Calculated properties

| Compound | Symmetry | System | Method | Remark | Result | observed |
|---|---|---|---|---|---|---|
| BaSrCd2Zn2 | P-3m1 | - | hybrid DFT (HSE06) | without LO-TO splitting | highest Γ-point phonon frequency 124 cm-1 | - |
| tetragonal AsPbTi₂Zr₂ | I4mm, #107 | - | MACE-MPA-0 (machine-learned potential) | - | heat of formation -0.54 eV/atom | - |
| monoclinic IrSnTe | P2₁/c, #14 | -4.5% (001) biaxial strain | DFT (r2SCAN) | - | maximum first-shell bond length around tellurium 2.845 Å; strain along the (001) plane normal 3.132 % | - |
| hexagonal AuBaSn | P6₃/mmc, #194 | +0.75% (11-20) biaxial strain | DFT (r2SCAN) | - | lowest zone-centre optic mode frequency (negative when imaginary) 37.19 cm-1 | - |
| tetragonal Ru₃Ti₅ | P4/mmm, #123 | - | DFT (PBEsol) | - | lowest zone-centre optic mode frequency (negative when imaginary) 86.00 cm-1 | - |
| orthorhombic AsBaF | Cmcm, #63 | -2% (001) biaxial strain | SG4 | - | atomic volume 22.4 Å³/atom | - |
| monoclinic Al₅Cu₂Ru₃ | P2/m, #10 | - | DFT (PBEsol) | - | compression modulus 181 GPa | - |
| cubic GeMnRhRu | F-43m, #216 | - | DFT (PBEsol) | - | heat of formation -0.32 eV/atom | - |
| orthorhombic BeSe₃Zn₂ | Imm2, #44 | lattice parameters set to BeZn₂S₃ values | HSE06+BSE | - | BSE refractive index at 589 nm 2.762 | unstrained BeSe3Zn2 (alloy, F-43m): refractive index 2.4187 (ellipsometry in the visible) |
| monoclinic Al₄AsNP₂ | Cm, #8 | - | MACE-MPA-0 (machine-learned potential) | - | θD from elastic constants 474.2 K | - |
| tetragonal ordered Rb₀.₅K₁.₅Po | P-4m2, #115 | - | PBEsol+SOC | - | me* 0.22 m_0 | - |
| cubic InIrMgZr | F-43m, #216 | +1.5% [110] uniaxial strain | PET-OMat-S (machine-learned potential) | - | ΔE vs. the undeformed cell 1.770 meV atom⁻¹; stress along the uniaxial loading direction (positive for tension) 2.063 GPa | - |